DFT results

Be4SiO3N2 [I-4m2] | r²SCAN, harmonic | lowest optical phonon at Γ (negative if imaginary) by r2SCAN: 252 cm⁻¹ | highest phonon at Γ without the LO shift by r2SCAN: 1052 cm⁻¹ | lowest phonon among the waves that double the cell (negative if imaginary) by r2SCAN: 133 cm⁻¹ | most imaginary phonon (negative, or 0 if there is none) by r2SCAN: 0 cm⁻¹ | top of the phonon spectrum by r2SCAN: 1100 cm⁻¹ | mean phonon frequency by r2SCAN: 626 cm⁻¹
alpha-AlPO<sub>4</sub> | r²SCAN, harmonic | lowest optical phonon at Γ (negative if imaginary) by r2SCAN: 50 cm⁻¹ | highest phonon at Γ without the LO shift by r2SCAN: 1229 cm⁻¹ | lowest phonon among the waves that double the cell (negative if imaginary) by r2SCAN: 43 cm⁻¹ | most imaginary phonon (negative, or 0 if there is none) by r2SCAN: 0 cm⁻¹ | top of the phonon spectrum by r2SCAN: 1245 cm⁻¹ | mean phonon frequency by r2SCAN: 551 cm⁻¹
Li2BeCl4 [Pnma] | r²SCAN, harmonic | lowest optical phonon at Γ (negative if imaginary) by r2SCAN: 52 cm⁻¹ | highest phonon at Γ without the LO shift by r2SCAN: 605 cm⁻¹ | lowest phonon among the waves that double the cell (negative if imaginary) by r2SCAN: 33 cm⁻¹ | most imaginary phonon (negative, or 0 if there is none) by r2SCAN: 0 cm⁻¹ | top of the phonon spectrum by r2SCAN: 641 cm⁻¹ | mean phonon frequency by r2SCAN: 234 cm⁻¹
cubic Be<sub>8</sub>Pd<sub>7</sub>Fe [Pm-3m, cubic] | r²SCAN, harmonic | lowest optical phonon at Γ (negative if imaginary) by r2SCAN: 85 cm⁻¹ | highest phonon at Γ without the LO shift by r2SCAN: 527 cm⁻¹ | lowest phonon among the waves that double the cell (negative if imaginary) by r2SCAN: 71 cm⁻¹ | most imaginary phonon (negative, or 0 if there is none) by r2SCAN: 0 cm⁻¹ | top of the phonon spectrum by r2SCAN: 527 cm⁻¹ | mean phonon frequency by r2SCAN: 291 cm⁻¹
keutschite (Cu<sub>2</sub>AgAsS<sub>4</sub>) | r²SCAN, harmonic | lowest optical phonon at Γ (negative if imaginary) by r2SCAN: 37 cm⁻¹ | highest phonon at Γ without the LO shift by r2SCAN: 345 cm⁻¹ | lowest phonon among the waves that double the cell (negative if imaginary) by r2SCAN: 42 cm⁻¹ | most imaginary phonon (negative, or 0 if there is none) by r2SCAN: 0 cm⁻¹ | top of the phonon spectrum by r2SCAN: 365 cm⁻¹ | mean phonon frequency by r2SCAN: 186 cm⁻¹
trigonal PbTi<sub>9</sub>Si<sub>2</sub>C<sub>6</sub> [P-3m1, trigonal] | r²SCAN, harmonic | lowest optical phonon at Γ (negative if imaginary) by r2SCAN: 46 cm⁻¹ | highest phonon at Γ without the LO shift by r2SCAN: 668 cm⁻¹ | lowest phonon among the waves that double the cell (negative if imaginary) by r2SCAN: 24 cm⁻¹ | most imaginary phonon (negative, or 0 if there is none) by r2SCAN: 0 cm⁻¹ | top of the phonon spectrum by r2SCAN: 683 cm⁻¹ | mean phonon frequency by r2SCAN: 371 cm⁻¹
hexagonal SnSc<sub>2</sub> [P6<sub>3</sub>/mmc, hexagonal] | r²SCAN, harmonic | lowest optical phonon at Γ (negative if imaginary) by r2SCAN: 83 cm⁻¹ | highest phonon at Γ without the LO shift by r2SCAN: 251 cm⁻¹ | lowest phonon among the waves that double the cell (negative if imaginary) by r2SCAN: 69 cm⁻¹ | most imaginary phonon (negative, or 0 if there is none) by r2SCAN: 0 cm⁻¹ | top of the phonon spectrum by r2SCAN: 260 cm⁻¹ | mean phonon frequency by r2SCAN: 157 cm⁻¹
zinc-blende CuI | r²SCAN, harmonic | lowest optical phonon at Γ (negative if imaginary) by r2SCAN: 130 cm⁻¹ | highest phonon at Γ without the LO shift by r2SCAN: 130 cm⁻¹ | lowest phonon among the waves that double the cell (negative if imaginary) by r2SCAN: 37 cm⁻¹ | most imaginary phonon (negative, or 0 if there is none) by r2SCAN: 0 cm⁻¹ | top of the phonon spectrum by r2SCAN: 148 cm⁻¹ | mean phonon frequency by r2SCAN: 101 cm⁻¹ [experiment: highest zone-centre phonon = 126 cm⁻¹ (300 K, inelastic neutron scattering)]
hexagonal TiZr<sub>3</sub>B<sub>8</sub> [P6/mmm, hexagonal] | r²SCAN, harmonic | lowest optical phonon at Γ (negative if imaginary) by r2SCAN: 143 cm⁻¹ | highest phonon at Γ without the LO shift by r2SCAN: 820 cm⁻¹ | lowest phonon among the waves that double the cell (negative if imaginary) by r2SCAN: 75 cm⁻¹ | most imaginary phonon (negative, or 0 if there is none) by r2SCAN: 0 cm⁻¹ | top of the phonon spectrum by r2SCAN: 820 cm⁻¹ | mean phonon frequency by r2SCAN: 501 cm⁻¹
Al2O3 [P4/m] | r²SCAN, harmonic | lowest optical phonon at Γ (negative if imaginary) by r2SCAN: 80 cm⁻¹ | highest phonon at Γ without the LO shift by r2SCAN: 894 cm⁻¹ | lowest phonon among the waves that double the cell (negative if imaginary) by r2SCAN: 59 cm⁻¹ | most imaginary phonon (negative, or 0 if there is none) by r2SCAN: 0 cm⁻¹ | top of the phonon spectrum by r2SCAN: 969 cm⁻¹ | mean phonon frequency by r2SCAN: 489 cm⁻¹ [experiment: Al2O3 (corundum, R-3c): highest zone-centre phonon = 751 cm⁻¹ (ceramic, Raman backscattering)]
monoclinic VInO<sub>4</sub> [P2<sub>1</sub>, monoclinic] | r²SCAN, harmonic | lowest optical phonon at Γ (negative if imaginary) by r2SCAN: 119 cm⁻¹ | highest phonon at Γ without the LO shift by r2SCAN: 877 cm⁻¹ | lowest phonon among the waves that double the cell (negative if imaginary) by r2SCAN: 84 cm⁻¹ | most imaginary phonon (negative, or 0 if there is none) by r2SCAN: 0 cm⁻¹ | top of the phonon spectrum by r2SCAN: 955 cm⁻¹ | mean phonon frequency by r2SCAN: 386 cm⁻¹ [experiment: VInO4 (Cmcm): highest zone-centre phonon = 918 cm⁻¹ (Raman)]
rhombohedral NbO<sub>2</sub>F [R-3m, rhombohedral] | r²SCAN, harmonic | lowest optical phonon at Γ (negative if imaginary) by r2SCAN: -51 cm⁻¹ | highest phonon at Γ without the LO shift by r2SCAN: 1026 cm⁻¹ | lowest phonon among the waves that double the cell (negative if imaginary) by r2SCAN: -60 cm⁻¹ | most imaginary phonon (negative, or 0 if there is none) by r2SCAN: -60 cm⁻¹ | top of the phonon spectrum by r2SCAN: 1037 cm⁻¹
cubic Be<sub>3</sub>Cr [Pm-3m, cubic] | r²SCAN, harmonic | lowest optical phonon at Γ (negative if imaginary) by r2SCAN: 489 cm⁻¹ | highest phonon at Γ without the LO shift by r2SCAN: 610 cm⁻¹ | lowest phonon among the waves that double the cell (negative if imaginary) by r2SCAN: 265 cm⁻¹ | most imaginary phonon (negative, or 0 if there is none) by r2SCAN: 0 cm⁻¹ | top of the phonon spectrum by r2SCAN: 662 cm⁻¹ | mean phonon frequency by r2SCAN: 474 cm⁻¹
CrB-type GaSc | r²SCAN, harmonic | lowest optical phonon at Γ (negative if imaginary) by r2SCAN: 111 cm⁻¹ | highest phonon at Γ without the LO shift by r2SCAN: 241 cm⁻¹ | lowest phonon among the waves that double the cell (negative if imaginary) by r2SCAN: 67 cm⁻¹ | most imaginary phonon (negative, or 0 if there is none) by r2SCAN: 0 cm⁻¹ | top of the phonon spectrum by r2SCAN: 246 cm⁻¹ | mean phonon frequency by r2SCAN: 167 cm⁻¹
AgThNTe [P4/nmm] | r²SCAN, harmonic | lowest optical phonon at Γ (negative if imaginary) by r2SCAN: 40 cm⁻¹ | highest phonon at Γ without the LO shift by r2SCAN: 516 cm⁻¹ | lowest phonon among the waves that double the cell (negative if imaginary) by r2SCAN: 25 cm⁻¹ | most imaginary phonon (negative, or 0 if there is none) by r2SCAN: 0 cm⁻¹ | top of the phonon spectrum by r2SCAN: 630 cm⁻¹ | mean phonon frequency by r2SCAN: 184 cm⁻¹
triclinic KCN [P1, triclinic] | r²SCAN, harmonic | lowest optical phonon at Γ (negative if imaginary) by r2SCAN: 42 cm⁻¹ | highest phonon at Γ without the LO shift by r2SCAN: 2092 cm⁻¹ | lowest phonon among the waves that double the cell (negative if imaginary) by r2SCAN: -16 cm⁻¹ | top of the phonon spectrum by r2SCAN: 2164 cm⁻¹
cubic Ta<sub>4</sub>Sr<sub>2</sub>H<sub>13</sub> [F-43m, cubic] | r²SCAN, harmonic | lowest optical phonon at Γ (negative if imaginary) by r2SCAN: -72 cm⁻¹ | highest phonon at Γ without the LO shift by r2SCAN: 1773 cm⁻¹ | lowest phonon among the waves that double the cell (negative if imaginary) by r2SCAN: -310 cm⁻¹ | most imaginary phonon (negative, or 0 if there is none) by r2SCAN: -310 cm⁻¹ | top of the phonon spectrum by r2SCAN: 1773 cm⁻¹
orthorhombic Sc<sub>2</sub>LiO<sub>3</sub> [Cmcm, orthorhombic] | r²SCAN, harmonic | lowest optical phonon at Γ (negative if imaginary) by r2SCAN: 196 cm⁻¹ | highest phonon at Γ without the LO shift by r2SCAN: 527 cm⁻¹ | lowest phonon among the waves that double the cell (negative if imaginary) by r2SCAN: 113 cm⁻¹ | most imaginary phonon (negative, or 0 if there is none) by r2SCAN: 0 cm⁻¹ | top of the phonon spectrum by r2SCAN: 529 cm⁻¹ | mean phonon frequency by r2SCAN: 350 cm⁻¹
SrNiF6 [R-3] | r²SCAN, harmonic | lowest optical phonon at Γ (negative if imaginary) by r2SCAN: 80 cm⁻¹ | highest phonon at Γ without the LO shift by r2SCAN: 636 cm⁻¹ | lowest phonon among the waves that double the cell (negative if imaginary) by r2SCAN: 66 cm⁻¹ | most imaginary phonon (negative, or 0 if there is none) by r2SCAN: 0 cm⁻¹ | top of the phonon spectrum by r2SCAN: 696 cm⁻¹ | mean phonon frequency by r2SCAN: 314 cm⁻¹
cubic MgSe [P-43m, cubic] | r²SCAN, harmonic | lowest optical phonon at Γ (negative if imaginary) by r2SCAN: 80 cm⁻¹ | highest phonon at Γ without the LO shift by r2SCAN: 382 cm⁻¹ | lowest phonon among the waves that double the cell (negative if imaginary) by r2SCAN: 27 cm⁻¹ | most imaginary phonon (negative, or 0 if there is none) by r2SCAN: 0 cm⁻¹ | top of the phonon spectrum by r2SCAN: 382 cm⁻¹ | mean phonon frequency by r2SCAN: 191 cm⁻¹
hexagonal Re<sub>2</sub>Mo<sub>6</sub>WC<sub>9</sub> [P-62m, hexagonal] | r²SCAN, harmonic | lowest optical phonon at Γ (negative if imaginary) by r2SCAN: 170 cm⁻¹ | highest phonon at Γ without the LO shift by r2SCAN: 717 cm⁻¹ | lowest phonon among the waves that double the cell (negative if imaginary) by r2SCAN: 97 cm⁻¹ | most imaginary phonon (negative, or 0 if there is none) by r2SCAN: 0 cm⁻¹ | top of the phonon spectrum by r2SCAN: 740 cm⁻¹ | mean phonon frequency by r2SCAN: 437 cm⁻¹
monoclinic Pt<sub>2</sub>K<sub>4</sub>Rb<sub>5</sub>C<sub>4</sub>I<sub>5</sub> [C2/m, monoclinic] | r²SCAN+rVV10, harmonic | lowest optical phonon at Γ (negative if imaginary) by r2SCAN: 9 cm⁻¹ | highest phonon at Γ without the LO shift by r2SCAN: 1851 cm⁻¹ | lowest phonon among the waves that double the cell (negative if imaginary) by r2SCAN: 5 cm⁻¹ | top of the phonon spectrum by r2SCAN: 1851 cm⁻¹
ZrO2 [P-62m] | r²SCAN, harmonic | lowest optical phonon at Γ (negative if imaginary) by r2SCAN: 109 cm⁻¹ | highest phonon at Γ without the LO shift by r2SCAN: 731 cm⁻¹ | lowest phonon among the waves that double the cell (negative if imaginary) by r2SCAN: 106 cm⁻¹ | most imaginary phonon (negative, or 0 if there is none) by r2SCAN: -35 cm⁻¹ | top of the phonon spectrum by r2SCAN: 741 cm⁻¹ [experiment: ZrO2 (monoclinic, P21/c): highest zone-centre phonon = 757 cm⁻¹ (highest Raman-active mode, Raman spectroscopy)]
rhombohedral Ba<sub>3</sub>Li<sub>16</sub>Te<sub>11</sub> [R-3m, rhombohedral] | r²SCAN+rVV10, harmonic | lowest optical phonon at Γ (negative if imaginary) by r2SCAN: 16 cm⁻¹ | highest phonon at Γ without the LO shift by r2SCAN: 351 cm⁻¹ | lowest phonon among the waves that double the cell (negative if imaginary) by r2SCAN: 8 cm⁻¹ | most imaginary phonon (negative, or 0 if there is none) by r2SCAN: 0 cm⁻¹ | top of the phonon spectrum by r2SCAN: 382 cm⁻¹ | mean phonon frequency by r2SCAN: 186 cm⁻¹